{"compound": "KAgCO3", "space_group": "Pcca", "system": "neutral C vacancy, 24-atom cell", "method": "r²SCANh", "theoretical widest DOS gap near the Fermi level EF [eV]": 1.291, "theoretical gap between the highest occupied and lowest unoccupied levels [eV]": 1.082, "cell spin magnetic moment [μ_B]": 2, "largest local magnetic moment (spin contribution) [μ_B]": 0.978}
{"compound": "Sr2SnO4", "space_group": "P42/ncm", "system": "Y substituting for Sr, 1 in 8", "method": "HSE06", "theoretical widest DOS gap near the Fermi level EF [eV]": 3.779, "theoretical gap between the highest occupied and lowest unoccupied levels [eV]": 0.000, "experiment": "undoped Sr2SnO4 (Cmce): optical gap = 4.6 eV (roughly, at an unstated temperature, by optical absorption)"}
{"compound": "InSiTe3", "space_group": "P-31m, #162", "method": "r²SCAN+rVV10", "theoretical widest DOS gap near the Fermi level EF [eV]": 0.648, "theoretical gap between the highest occupied and lowest unoccupied levels [eV]": 0.648}
{"compound": "Pb5S2Se3", "space_group": "C2/m", "system": "neutral Pb vacancy (next to 3 S and 3 Se), 30-atom cell", "method": "HSE06", "theoretical widest DOS gap near the Fermi level EF [eV]": 1.002, "theoretical gap between the highest occupied and lowest unoccupied levels [eV]": 0.000}
{"compound": "Tl2Cr2PbO8", "space_group": "R-3m", "system": "Ge substituting for Cr, 1 in 4", "method": "LDA", "remark": "doubtful", "theoretical widest DOS gap near the Fermi level EF [eV]": 0.793}
{"compound": "La2Sn2O7", "space_group": "Fd-3m", "system": "Hf substituting for La, 1 in 8", "method": "HSE06", "theoretical widest DOS gap near the Fermi level EF [eV]": 4.130, "theoretical gap between the highest occupied and lowest unoccupied levels [eV]": 0.000, "experiment": "undoped La2Sn2O7 (pyrochlore, Fd-3m): band gap = 4.3 eV"}
{"compound": "BiTe2Br4", "space_group": "P-1, #2", "system": "Te-site Sb (site 2 of 2), 1 of 8 replaced", "method": "LDA", "theoretical widest DOS gap near the Fermi level EF [eV]": 0.512, "theoretical gap between the highest occupied and lowest unoccupied levels [eV]": 0.129}
{"compound": "Ba2BiTaO6", "space_group": "R-3, #148", "system": "Bi-site Pb, 1 of 4 replaced", "method": "B3PW91", "remark": "doubtful: a missing or small moment may come from starting with too little spin, or none", "theoretical widest DOS gap near the Fermi level EF [eV]": 1.942, "theoretical gap between the highest occupied and lowest unoccupied levels [eV]": 0.000, "cell spin magnetic moment [μ_B]": 0.000, "largest local magnetic moment (spin contribution) [μ_B]": 0.000, "experiment": "Ba2BiTaO6 (R-3): band gap = 3.2 eV (film, 40 nm, optical absorption)"}
{"compound": "rutile GeO2", "space_group": "P42/mnm", "system": "Se substituting for Ge, 1 in 16", "method": "HSE06", "theoretical widest DOS gap near the Fermi level EF [eV]": 2.949, "theoretical gap between the highest occupied and lowest unoccupied levels [eV]": 2.949, "experiment": "undoped GeO2 (rutile, P42/mnm): band gap = 4.6 eV"}
{"compound": "ordered Sn0.2Ge0.8Te", "space_group": "Cm, #8", "system": "Te-site P (site 5 of 5), 1 of 15 replaced", "method": "PBEsol", "theoretical widest DOS gap near the Fermi level EF [eV]": 0.294, "theoretical gap between the highest occupied and lowest unoccupied levels [eV]": 0.000}
{"compound": "SrMg2F6", "space_group": "P-31m, #162", "system": "Mg-site Cu, 1 of 6 replaced", "method": "DD-r²SCANH", "theoretical widest DOS gap near the Fermi level EF [eV]": 11.36, "theoretical gap between the highest occupied and lowest unoccupied levels [eV]": 11.36, "cell spin magnetic moment [μ_B]": 1, "largest local magnetic moment (spin contribution) [μ_B]": 0.907}
{"compound": "perovskite LaScO3", "system": "Sc-site Cd, 1 of 8 replaced", "method": "HSE06", "remark": "doubtful: the cell isn't fully relaxed", "theoretical widest DOS gap near the Fermi level EF [eV]": 4.542, "theoretical gap between the highest occupied and lowest unoccupied levels [eV]": 0.459, "cell spin magnetic moment [μ_B]": 1, "largest local magnetic moment (spin contribution) [μ_B]": 0.234, "experiment": "undoped LaScO3 (Pnma): band gap = 6.0 eV (onset of optical conductivity)"}
{"compound": "Li3ScB2O6", "space_group": "P21/c", "system": "As substituting for O (site 3 of 3), 1 in 24", "method": "DD-RSH-CAM", "remark": "doubtful", "theoretical widest DOS gap near the Fermi level EF [eV]": 3.302}
{"compound": "CuAl2Se3I", "space_group": "Cm, #8", "system": "Cu-site Cd, doped with 16.7% cadmium", "method": "HSE06", "theoretical widest DOS gap near the Fermi level EF [eV]": 2.188, "theoretical gap between the highest occupied and lowest unoccupied levels [eV]": 0.000}
{"compound": "ScZn2SbO6", "space_group": "R3, #146", "system": "neutral Zn vacancy (site 2 of 2), 40 atoms/cell", "method": "MS1", "theoretical widest DOS gap near the Fermi level EF [eV]": 3.001, "theoretical gap between the highest occupied and lowest unoccupied levels [eV]": 0.000}
{"compound": "ordered CuIn0.5Al0.5Te2", "space_group": "I-42m, #121", "system": "Cu-site Ag, doped with 10% silver", "method": "DD-r²SCANH", "remark": "doubtful: differences from other cells or methods may come from unequal k-meshes, smearings or other settings", "theoretical widest DOS gap near the Fermi level EF [eV]": 1.147, "theoretical gap between the highest occupied and lowest unoccupied levels [eV]": 1.147}
{"compound": "BeZn3Se4", "space_group": "R3m, #160", "method": "HSEsol", "theoretical widest DOS gap near the Fermi level EF [eV]": 2.797, "theoretical gap between the highest occupied and lowest unoccupied levels [eV]": 2.797}
{"compound": "fergusonite LaNbO4", "space_group": "C2/c", "method": "HSE06", "theoretical widest DOS gap near the Fermi level EF [eV]": 5.476, "theoretical gap between the highest occupied and lowest unoccupied levels [eV]": 5.476, "experiment": "band gap = 4.35 eV (monoclinic fergusonite, powder, UV-vis diffuse reflectance)"}
{"compound": "InGa3P4", "space_group": "Amm2", "system": "Mg substituting for In, 1 in 4", "method": "PBEsol", "theoretical widest DOS gap near the Fermi level EF [eV]": 1.009, "theoretical gap between the highest occupied and lowest unoccupied levels [eV]": 0.000}
{"compound": "Ag3SiF7", "space_group": "Cm, #8", "system": "Ag-site Au (3-fold site), 1 of 9 replaced", "method": "DD-RSH-CAM", "theoretical widest DOS gap near the Fermi level EF [eV]": 5.060, "theoretical gap between the highest occupied and lowest unoccupied levels [eV]": 5.060}
{"compound": "In2Al2PAs3", "space_group": "P3m1", "method": "r²SCAN", "theoretical widest DOS gap near the Fermi level EF [eV]": 1.010, "theoretical gap between the highest occupied and lowest unoccupied levels [eV]": 1.010}
{"compound": "Mg3HgSe4", "space_group": "P-43m", "method": "DD-RSH-CAM", "theoretical widest DOS gap near the Fermi level EF [eV]": 2.864, "theoretical gap between the highest occupied and lowest unoccupied levels [eV]": 2.864}
{"compound": "ordered ZrSe1.5Te0.5", "system": "neutral Zr vacancy (next to 5 Se and 1 Te) in a sheet, 24 atoms/cell", "method": "HSE06", "theoretical widest DOS gap near the Fermi level EF [eV]": 1.637, "theoretical gap between the highest occupied and lowest unoccupied levels [eV]": 1.637}
{"compound": "2H-BaNiO3", "system": "Ni-site Ga, 1 of 6 replaced", "method": "r²SCAN", "theoretical widest DOS gap near the Fermi level EF [eV]": 1.815, "theoretical gap between the highest occupied and lowest unoccupied levels [eV]": 0.000}
{"compound": "PbCd3S3Se", "space_group": "Cm, #8", "system": "neutral Se vacancy (site 2 of 2), 32 atoms/cell", "method": "LDA", "theoretical widest DOS gap near the Fermi level EF [eV]": 0.543, "theoretical gap between the highest occupied and lowest unoccupied levels [eV]": 0.543}
{"compound": "roquesite (CuInS2)", "system": "In-site Cr, 1 of 8 replaced", "method": "N12", "theoretical widest DOS gap near the Fermi level EF [eV]": 0.240, "theoretical gap between the highest occupied and lowest unoccupied levels [eV]": 0.000, "experiment": "undoped CuInS2 (tetragonal, I-42d): band gap = 1.5 eV (direct)"}
{"compound": "Ga2AlBN4", "space_group": "P-42m", "system": "neutral N vacancy, 32-atom cell", "method": "r²SCAN", "theoretical widest DOS gap near the Fermi level EF [eV]": 2.520, "theoretical gap between the highest occupied and lowest unoccupied levels [eV]": 0.680}
{"compound": "CdSnPAs", "space_group": "I212121", "system": "Se substituting for As, 1 in 8", "method": "r²SCAN+SOC", "theoretical widest DOS gap near the Fermi level EF [eV]": 0.229, "theoretical gap between the highest occupied and lowest unoccupied levels [eV]": 0.000}
{"compound": "CrOF3", "space_group": "P41, #76", "method": "r²SCAN", "theoretical widest DOS gap near the Fermi level EF [eV]": 1.773, "theoretical gap between the highest occupied and lowest unoccupied levels [eV]": 1.773}
{"compound": "ordered Ge1.5Si1.5N4", "space_group": "Cc, #9", "system": "neutral N vacancy (site 6 of 8), 28 atoms/cell", "method": "LDA", "theoretical widest DOS gap near the Fermi level EF [eV]": 1.785, "theoretical gap between the highest occupied and lowest unoccupied levels [eV]": 0.116}
{"compound": "TlMnAlF6", "space_group": "P312", "system": "neutral Tl interstitial, 27-atom cell", "method": "PBEsol", "theoretical widest DOS gap near the Fermi level EF [eV]": 2.058, "theoretical gap between the highest occupied and lowest unoccupied levels [eV]": 0.000}
{"compound": "Sc2BiSbTe6", "space_group": "Cm, #8", "system": "neutral Sc vacancy (site 1 of 2), 30 atoms/cell", "method": "HSE06+D3(BJ)", "remark": "doubtful: the moment doesn't fit the electron count, so bands are partly filled on this k-mesh", "theoretical widest DOS gap near the Fermi level EF [eV]": 0.562, "theoretical gap between the highest occupied and lowest unoccupied levels [eV]": 0.000, "cell spin magnetic moment [μ_B]": 2.5, "largest local magnetic moment (spin contribution) [μ_B]": 0.491}